Simulation summary

Task: estimate the PBEsol result for CuInCl4 in R-3m.
Answer: volume 22 Å³/atom

Task: estimate the PBE result for berlinite-type GaPO4 (under an applied pressure of 4 GPa).
Answer: volume 12 Å³/atom
Experimentally, GaPO4 (P3121) at ambient pressure has a volume of 12.60 Å³/atom (173 K, diffraction).